GFN1-xTB (tight binding) predicts that B$_{6}$N$_{5}$P in R3 (-1.2% biaxial strain in the (0001) plane) has a hole mass (harmonic mean over directions) of 1.021 m_e, an energy relative to the unstrained cell of 5.383 meV/atom and a mean in-plane stress, positive in tension of -10.73 GPa.

r2SCAN predicts that Sr2NiTeO6 in P4/mbm has a net moment of 0.12 μB per atom.

MACE-MPA-0 (machine-learned potential) gives Li2Ca in Fd-3m a bulk modulus of 12 GPa.

PBEsol predicts that nickeline (nickel arsenide) in P6$_{3}$/mmc (remark: without LO-TO splitting) has a top optical phonon of 298 cm⁻¹.

PBE gives alpha-Zr in P63/mmc a volume of 23.4 Å³ per atom. Measurements on Zr (P63/mmc) find a volume of 23.28 Å³/atom (diffraction).

LDA predicts that HfZrSi$_{2}$O$_{8}$ in I$\bar{4}$m2 (+3% biaxial strain in the (001) plane) has a strain normal to the (001) plane of -1.663 %.

PBE+D3(BJ) gives As2Te3 in C2/m (+1.6% uniaxial strain along [100], other dimensions held) an energy relative to the unstrained cell of 1.178 meV/atom and a uniaxial stress, positive in tension of 0.829 GPa.

HSE06 gives In$_{3}$PAsSb in Imm2 a calculated smallest direct gap of 0.499 eV.

r2SCAN gives TiTaCu$_{6}$ in Pmm2 (+3.6% shear strain between [100] and [001]) a calculated band gap of 0.00 eV.

PBEsol predicts that Mg$_{4}$MnN$_{4}$ in P$\bar{4}$3m (remark: doubtful) has a largest spin moment on one atom of 2.918 μB.

PBE gives RuCoSi$_{4}$ in P4/mmm (at 16 GPa) a change in volume of -7.360 %.

GFN1-xTB (tight binding) predicts that ordered GaAs$_{0.5}$P$_{0.5}$ in Cm (-2% uniaxial strain along [001]) has an energy relative to the unstrained cell of 3.578 meV/atom and a uniaxial stress, positive in tension of -2.445 GPa.

LDA gives MgAl$_{2}$SnO$_{6}$ in R32 a calculated band gap of 1.70 eV.

PBE predicts that a nanosheet of niobium disulfide (on the lattice of HfS2) has a mean distance to the nearest neighbour of 2.540 Å, a height between the outermost atoms of 2.846 Å and a mean distance from the Nb site to its 6 nearest neighbours of 2.540 Å.

TPSS predicts that SnCSi$_{2}$O$_{8}$ in Pm has a calculated band gap of 0.00 eV.

PBE gives Sr2ZrTiO6 in Amm2 an energy of formation of -3.18 eV per atom.